DFT results

r2SCAN meta-GGA predicts that CoAlCu (space group I4mm) has a density of states within about 0.2 eV of the Fermi level of 0.435 states/eV per atom, a mean Fermi velocity of 4.307 10⁵ m/s, a shear modulus (Hill average) of 86.73 GPa, a Young's modulus (Hill average) of 223.7 GPa, a Poisson's ratio (Hill average) of 0.289 and a longitudinal speed of sound in a polycrystal of 6.395 km/s.

DFT-LDA predicts that Ru2Si (space group Fm-3m) has a density of states within about 0.2 eV of the Fermi level of 1.068 states/eV per atom and a mean Fermi velocity of 5.131 10⁵ m/s.

PET-OMat-S (machine-learned potential) predicts that Cd2Si2AsSb3 (space group C2) has an elastic Debye temperature of 228.9 K.

HSEsol predicts that CsPbSb (space group P3m1) has a volume of 41.3 Å³ per atom.

GGA-PBEsol gives TiNbMoCo (space group F-43m) an elastic constant C44 of 77.31 GPa, a largest spin moment on one atom of 0.193 μB, a Poisson's ratio (Hill average) of 0.306, a longitudinal speed of sound in a polycrystal of 6.267 km/s, a transverse speed of sound in a polycrystal of 3.313 km/s and an elastic Debye temperature of 452.3 K.

r2SCAN meta-GGA gives PbGe5 (space group Imm2) (remark: without LO-TO splitting) a highest zone-center phonon frequency of 277 cm⁻¹.

vdW-DF-cx gives tetragonal KN3 a formation energy of -0.41 eV per atom. Experimentally, it has a formation enthalpy of -0.33 kcal/mol.

r2SCAN meta-GGA predicts that ZnRhF6 (space group R-3) ((0001)-plane biaxial strain: +1.6%) has a volume of 12.5 Å³ per atom.

GGA-PBEsol gives NH4At (space group Imm2) ((001)-plane biaxial strain: +1%) a calculated smallest direct gap of 2.928 eV.

HSE06 hybrid DFT predicts that Na2ThAu2Se4 (space group C2/m) has a calculated band gap of 0.68 eV.

HSE06 hybrid DFT gives W2MoGeC4 (space group P3m1) a formation energy of 0.62 eV per atom.

r²SCAN+D3(BJ) gives NaH2I (space group Pmmn) a lowest optical phonon at the zone centre (negative if imaginary) of -164.6 cm⁻¹, a mean electronic relative permittivity of 2.512 and a long-wavelength refractive index (mean over directions) of 1.585.

GW (G0W0@HSE06) gives ZrAs2O6F2 (space group P-3m1) a calculated smallest direct gap of 7.466 eV.

r2SCAN meta-GGA predicts that Hf2AgCu (space group P4mm) has a resistivity from phonons at 300 K (in the basal plane) of 16.49 μΩ cm, a resistivity from phonons at 300 K (along c) of 24.25 μΩ cm, an electron-phonon coupling constant λ of 0.302 and an electrons' mean free path at 300 K of 7.482 nm.

HSE06 hybrid DFT gives CaTi2Cu3 (space group P4/mmm) (constrained to the CaTi2Ir3 lattice) a net magnetic moment of 0.34 μB per atom.

PET-OMAD-S (machine-learned potential) gives SrRhAl4Si2 (space group P4/mmm) a volume of 18.1 Å³ per atom.

r2SCAN meta-GGA predicts that alpha-B ((0001)-plane biaxial strain: +1.2%) has a volume of 7.4 Å³ per atom. In experiments on unstrained B (R-3m), the volume is 7.32 Å³/atom (diffraction).

GW (G0W0@r²SCAN) predicts that LiTaN2 (space group I-42d) has a calculated band gap of 3.00 eV.

GGA-PBEsol gives SrAg2S2 (space group I4/mmm) a formation energy of -0.83 eV per atom.

PET-OMat-S (machine-learned potential) predicts that Sc2SbTe (space group R-3m) has an elastic constant C44 of 46.87 GPa, a Poisson's ratio (Hill average) of 0.283, a longitudinal speed of sound in a polycrystal of 4.364 km/s, a transverse speed of sound in a polycrystal of 2.399 km/s and an elastic Debye temperature of 270.0 K.

HSE06 hybrid DFT predicts that BaO (space group P63/m) has a calculated band gap of 2.48 eV. Experimentally, BaO (Fm-3m) has a band gap of 4.2 eV (single crystal).

PET-MAD-S 1.6 (machine-learned potential) gives NbPd2 (space group Fmmm) a volume of 15.9 Å³ per atom.

PET-OMat-S (machine-learned potential) gives Nb4MoSi (space group Cmmm) a formation energy of -0.16 eV per atom.

SCAN+rVV10 gives HgZn4S5 (space group I-4m2) a volume of 20.4 Å³ per atom.